Computed values

1. Co$_{3}$Al$_{2}$VO$_{8}$ [R$\bar{3}$m]: PBE+U lattice parameter a 5.826 Å, c-axis lattice parameter 14.63 Å
2. PdBrCl [Cc]: rev-vdW-DF2 minimum first-shell coordination distance d$_{min}$ of Pd 2.340 Å, maximum distance from Pd to its first-shell neighbors 2.441 Å
3. In$_{2}$SbAs [Cm], Cm order: PET-OMat-S (machine-learned potential) V/N 33.0 Å3/atom
4. Al$_{3}$InP$_{4}$ [P$\bar{4}$3m], -0.5% uniaxial strain along [001]: GFN1-xTB (tight binding) (remark: without LO-TO splitting) highest-frequency Γ mode without LO–TO splitting 362 1/cm
5. In$_{4}$Se$_{3}$S [P3m1], -2% biaxial strain in the (0001) plane: PBE+D3(BJ) lattice parameter a 3.915 Å, c-axis lattice parameter 16.84 Å, density 5.410 g/cm³, ⟨d$_{NN}$⟩ 2.612 Å, minimum first-shell coordination distance d$_{min}$ of Se 2.633 Å, maximum distance from Se to its first-shell neighbors 2.636 Å
6. LiBiHfZrO$_{6}$ [I$\bar{4}$]: SevenNet-l3i5 (machine-learned potential) V/N 13.5 Å3/atom
7. AgNbO3 [Pm-3m]: PBE electron band mass 0.40 m0
8. rutile SnO$_{2}$ [P4$_{2}$/mnm]: PBE density 6.680 g/cm³, ⟨d$_{NN}$⟩ 2.084 Å, lattice parameter a 4.816 Å, c-axis lattice parameter 3.230 Å, average distance from the Sn site to its 6 nearest neighbors 2.086 Å [experiment: density = 6.9 g/cm³ (cassiterite, specific gravity), a = 4.73, c = 3.18 Å (cassiterite)]
9. Ti4AlN3 [P63/mmc], +1.5% uniaxial strain along [0001]: PBEsol average transverse strain -0.284 %
10. K$_{2}$NiF$_{4}$ [I4/mmm]: PBE0 net magnetic moment μ 0.00 μB per atom
11. hexagonal GaN, at 10 GPa: Tersoff (force field) (remark: without LO-TO splitting) highest-frequency Γ mode without LO–TO splitting 839 1/cm [experiment: GaN (P63mc) at ambient pressure: highest zone-centre phonon = 692 cm⁻¹ (300 K, inelastic x-ray scattering)]
12. Zn$_{6}$S$_{2}$SeTe$_{3}$ [Cm]: SevenNet-0 (machine-learned potential) polycrystalline shear modulus in the Voigt-Reuss-Hill approximation 16.48 GPa, Young's modulus (Voigt–Reuss–Hill average) 44.62 GPa
13. Nb4AsP3 [Cm], +1% biaxial strain in the (001) plane: LDA V/N 15.9 Å3/atom
14. FeCoNi$_{2}$ [Pmm2]: PBE formation energy per atom -0.07 eV per atom
15. WTi$_{3}$Si$_{2}$Ge$_{2}$ [Pmm2]: PET-OMAD-S (machine-learned potential) (remark: without LO-TO splitting) highest-frequency Γ mode without LO–TO splitting 406 1/cm
16. L12 ScIr$_{3}$ [Pm$\bar{3}$m]: PBE B$_{0}$ 246 GPa